Simulation summary

Task: estimate the GGA-PBEsol result for BaTaSbO6 (space group F-43m).
Answer: K0 194 GPa

Task: estimate the GGA-PBEsol result for tetragonal SnZrBa2O6 (space group P4/mmm).
Answer: K0 159 GPa

Task: estimate the SevenNet-0 (machine-learned potential) result for Sc2GaAlO6 (space group Cm).
Answer: K0 155 GPa

Q: What does PET-OMat-S (machine-learned potential) give for orthorhombic VScSi2 (space group Pmn2_1)?
A: The K0 is 129 GPa.

In experiments on InP (F-43m), the bulk modulus is 71.1 GPa.
Task: estimate the GGA-PBE result for wurtzite InP.
Answer: K0 60 GPa

Task: estimate the GGA-PBEsol result for Ga2AlP2Sb (space group P3m1) (on the lattice of Ga2AlAs2Sb).
Answer: K0 49 GPa

Task: estimate the DFT-LDA result for tetragonal PbSn2Si (space group P-4m2).
Answer: K0 50 GPa

Q: What does PET-OMat-S (machine-learned potential) give for tetragonal AlNiCoNb (space group P4mm)?
A: The K0 is 179 GPa.

Q: What does MACE-MPA-0 (machine-learned potential) give for rhombohedral Ni2RuFe2 (space group R-3m)?
A: The K0 is 170 GPa.

Task: estimate the GGA-PBE result for In2SbAs (space group P-4m2).
Answer: K0 42 GPa

Experimentally, Li3P (P63/mmc) has a bulk modulus of 30 GPa (hexagonal Na3As-type, powder, 300 K, XRD pressure-volume data).
Q: What does WC give for hexagonal Li3P (space group P63/mmc)?
A: The K0 is 40 GPa.

Q: What does PET-OMat-S (machine-learned potential) give for rhombohedral Sn2InAgLi4 (space group R-3m)?
A: The K0 is 37 GPa.

Task: estimate the DFT-LDA result for hexagonal MoWTe4 (space group P-6m2).
Answer: K0 46 GPa

Q: What does GGA-PBEsol give for In2ClBr (space group R-3m)?
A: The K0 is 22 GPa.

Task: estimate the GGA-PBEsol result for Na2Mg2CS (space group P4mm).
Answer: K0 44 GPa

Q: What does SevenNet-0 (machine-learned potential) give for tetragonal Nb2CaPbO6 (space group P4/mmm)?
A: The K0 is 165 GPa.

Measurements on PbSe (Fm-3m) find a bulk modulus of 54.1 GPa.
Q: What does DFT-LDA give for rock-salt PbSe (space group Fm-3m)?
A: The K0 is 59 GPa.

Q: What does MACE-MPA-0+D3(BJ) (machine-learned potential) give for Ga4P2AsSb (space group P-42m) (on the lattice of In4P2AsSb)?
A: The K0 is 20 GPa.

As measured, InN (Fm-3m) has a bulk modulus of 170 GPa.
Task: estimate the DFT-LDA result for B1 InN.
Answer: K0 185 GPa

Task: estimate the PET-OMat-S (machine-learned potential) result for RhCo (space group P-6m2).
Answer: K0 141 GPa

Q: What does MACE-MPA-0 (machine-learned potential) give for rhombohedral Mn3CdLi2O8 (space group R-3m)?
A: The K0 is 93 GPa.

Task: estimate the GGA-PBEsol result for cubic TiSc3N4 (space group Pm-3m).
Answer: K0 234 GPa

Q: What does PET-MAD-S 1.6 (machine-learned potential) give for SnAlS2F (space group P4/mmm)?
A: The K0 is 97 GPa.

Q: What does r2SCAN+D3(BJ) give for orthorhombic BAl3Sb2As2 (space group Amm2)?
A: The K0 is 73 GPa.

Task: estimate the DFT-LDA result for In3PAsSb (space group P3m1).
Answer: K0 57 GPa

Task: estimate the GGA-PBE result for Nb2S5 (space group I4/mmm).
Answer: K0 56 GPa

Q: What does PET-OMat-S (machine-learned potential) give for KSbO2S (space group P4mm)?
A: The K0 is 55 GPa.

When unstrained SbO2 (β) is measured, the bulk modulus is 105 GPa.
Task: estimate the GGA-PBEsol result for cubic SbO2 (space group Fm-3m) (in the unit cell of BiO2).
Answer: K0 101 GPa

Q: What does GGA-PBEsol give for tetragonal Al2AsSb (space group P-4m2)?
A: The K0 is 62 GPa.

Task: estimate the PET-OMat-S (machine-learned potential) result for Pt2PdTiSi4 (space group Pm).
Answer: K0 147 GPa

Q: What does r²SCAN give for Cu3Au-type InPt3?
A: The K0 is 221 GPa.

Task: estimate the SevenNet-0 (machine-learned potential) result for tetragonal Cu4PtRuCo2 (space group P4mm).
Answer: K0 168 GPa